DFT results

Fe2Cu2TeO6 in C2/m | HSE06 | volume 11.8 Å³/atom
C7H8O2Te in P-1, +1.5% uniaxial strain along [010] | HSE06+D3 | volume 11.1 Å³/atom
CuRbF6 in R-3m | PBEsol | volume 15.2 Å³/atom
ScYLi2Te4 in P2/m | SevenNet-l3i5 (machine-learned potential) | volume 27.4 Å³/atom
NiBiNO in P4/nmm | N12 | volume 13.0 Å³/atom
Ga3Rh4Sc in Pmmm | MS-PBEl | volume 14.2 Å³/atom
Al2Ga5P3Sb4 in R3m, +2% biaxial strain in the (0001) plane | r2SCAN | volume 25.9 Å³/atom
ordered W0.5Mo0.5 in Cmm2, +1% biaxial strain in the (001) plane | WC | volume 15.8 Å³/atom
NiMoTi2 in Fm-3m | BEEF-vdW | volume 14.7 Å³/atom
CeGa in Pm-3m | PBEsol | volume 22.9 Å³/atom
thiourea (CH4N2S) in P21/c | r2SCAN+D3(BJ) | volume 11.5 Å³/atom; vs experimental value: volume = 11.88 Å³/atom (diffraction)
Zn7Rh in Fm-3m | LDA | volume 13.0 Å³/atom